Calculated properties

crystal, space group, method, remark, result, experiment
magnesioferrite (magnesium ferrite), -, GGA-PBEsol, not the ground state, V/N 10.6 A^3/atom, volume 10.43 Å³/atom (diffraction)
tetragonal PZT 50/50 (Pb₂ZrTiO₆), "I4mm, No. 107", GGA-PBEsol, without LO-TO splitting, highest phonon wavenumber at q = 0 (without LO–TO splitting) 799 cm^-1, -